Simulation summary

DD-r2SCANH with spin-orbit coupling gives the magnesium zinc oxide MgZn3O4 in Cm a calculated band gap of 4.2 eV. As measured, Mg0.25Zn0.75O (alloy, wurtzite, P63mc) has a band gap of 3.8 eV (film, 300 K, optical absorption). DFT (r2SCAN) gives the copper magnesium indium telluride CuMgInTe3 in Cm a lattice thermal conductivity in its best direction at 300 K by the Boltzmann equation in r2SCAN of 7.35 W/(m K) and a rise in the lattice thermal conductivity in r2SCAN at 300 K with one isotope of each element of 1.68 %. DFT (r2SCAN) gives BaMg4Pd in Pmma a net moment of 0.0 μB per atom. DFT (r2SCAN) predicts that NaMo6Se8 in R-3 has a bulk modulus of 43 GPa.